DFT results

At the HSE06 level, PbTiO3 (space group Amm2) shows a calculated E_gap of 3.09 eV.

At the HSE06 level, PdICl (space group #14) shows a calculated E_gap of 1.92 eV.

According to DD-r2SCANH with spin-orbit coupling, MoSeS (space group P-6m2) has a calculated E_gap of 1.02 eV. Experiment gives MoSeS (Janus 1H monolayer, P3m1) an optical gap of 1.75 eV (monolayer, 77 K, photoluminescence).

At the DD-r2SCANH with spin-orbit coupling level, m-LaNbO4 shows a calculated E_gap of 6.12 eV. Experiment gives it an optical gap of 4.35 eV (from a fit that allows for excitons, at an unstated temperature, by diffuse reflectance, on a powder).